First-principles data

Calculations on RbNi3AlO8 (R3m) with r²SCAN+rVV10 yield a bulk modulus of 65 GPa.

Calculations on HgPbSr (No. 186) with r2SCAN yield a ΔH_f of -0.59 eV/atom.

Calculations on FeGa6Mo (No. 92) with r2SCAN yield an atomic volume of 17.8 Å³ per atom.

Calculations on Pd(BF4)F (P21) with r2SCAN yield an atomic volume of 15.0 Å³ per atom.

With PBE0, we obtain for Rb2HgBeF6 (Fm-3m) an atomic volume of 14.0 Å³ per atom.

With r²SCAN+rVV10, we obtain for Hg2P2Se6 (No. 163) a volumetric mass density of 6.18 g/cc, a ΔE vs. competing phases of 16 meV atom⁻¹ and an energy of cohesion of 2.65 eV/atom. Experiment gives Hg2P2Se6 (monoclinic, C2/c) a density of 6.05 g/cm³ (directly measured, not X-ray).

With r2SCAN, we obtain for Hf3Sn (No. 221) a ΔH_f of -0.27 eV/atom.

With r2SCAN, we obtain for B2FeMg2Ni5 (No. 127) an atomic volume of 10.8 Å³ per atom.

With r2SCAN, we obtain for HgCdO2 (Cm) an atomic volume of 15.4 Å³ per atom. In experiments on HgCdO2 (C2/m), the volume is 15.04 Å³/atom (diffraction).

Calculations on Re2SiC2 (I4/mmm) with r2SCAN yield a net magnetization of 0.00 μB per atom.

With r²SCAN+rVV10, we obtain for Ag2Se3Sn (No. 36) a modulus of rigidity (G) of 10 GPa and a Young's modulus E of 29 GPa.

Calculations on Np2O6Tl (No. 100) with r2SCAN yield a volumetric mass density of 8.28 g/cc and an energy of cohesion of 5.85 eV/atom.

With r²SCAN+rVV10, we obtain for O2SbTl (No. 15) a bulk modulus of 28 GPa.

Calculations on RbEuHf2O6 (P-31m) (U: 5, valence: 3) with r²SCAN+U, with Eu³⁺ and U = 5 eV yield a r2SCAN+U energy of the highest occupied 4f state of -2.7 eV and a position of the lowest unoccupied 4f level (r2SCAN+U) of 2.9 eV.

Calculations on AsB2N (No. 122) with HSE06 yield a theoretical electronic band gap of 2.97 eV.

With r2SCAN, we obtain for CoH4Th (No. 11) a volumetric mass density of 8.75 g/cc, a ΔE vs. competing phases of 20 meV atom⁻¹, an energy of cohesion of 3.77 eV/atom and a total density of states (TDOS) at E_F of 0.06 per eV per atom.